Simulation summary

formula; symmetry; case; functional; result; lab value
Ga2SeS; P-6m2; -; PBE+D3; calculated smallest direct gap 0.944 eV; -
Ba₂HgO₄Zn; P4/mmm, tetragonal; -; GGA-PBEsol; volume 18.3 Å³ per atom; -
AsGa₂In₂P₃; R3m, rhombohedral; +3% uniaxial strain along [0001]; r²SCAN; "lattice constant a 4.022 Å; lattice constant c 41.13 Å; density 4.642 g/cm³; mean distance to the nearest neighbour 2.476 Å; shortest distance from Ga to its first shell of neighbours 2.407 Å; longest distance from Ga to its first shell of neighbours 2.483 Å"; -
wurtzite FLi; -; +2% biaxial strain in the (0001) plane, other dimensions held; GGA-PBEsol; "mean distance to the nearest neighbour 1.893 Å; shortest distance from Li to its first shell of neighbours 1.893 Å; longest distance from Li to its first shell of neighbours 1.897 Å"; -
MoS₂; -; 2D slab; revPBE; ionization potential 5.82 eV; -
C₂SiSn; P4̄m2, tetragonal; +1.6% uniaxial strain along [100]; HSE; calculated smallest direct gap 2.603 eV; -
HfRe₂Si₂Zr; Amm2, orthorhombic; -; PET-OMAD-S (machine-learned potential); "shear modulus (Hill average) 129.0 GPa; Young's modulus (Hill average) 321.4 GPa"; -
Ni3Cd3Te4; Pm; -; LDA; density of states within about 0.2 eV of the Fermi level 0.492 states/eV per atom; -
NbO₅Ta; Pm, monoclinic; -; GGA-PBE; volume 14.1 Å³ per atom; -
Se₄SnZr; P4̄m2, tetragonal; -; PET-MAD-S 1.6 (machine-learned potential); "elastic constant C11 61.68 GPa; elastic constant C12 104.0 GPa; elastic constant C13 37.39 GPa; elastic constant C33 52.52 GPa; elastic constant C44 -46.77 GPa"; -
Bi2STe2; Cm; -; r2SCAN+D3(BJ); volume 32.2 Å³ per atom; Bi2STe2 (R-3m): volume 32.29 Å³/atom (diffraction)
Al₃GaN₆Sc₂; Cm, monoclinic; -0.5% uniaxial strain along [100]; GGA-PBEsol; mean electron mass 0.43 electron masses; -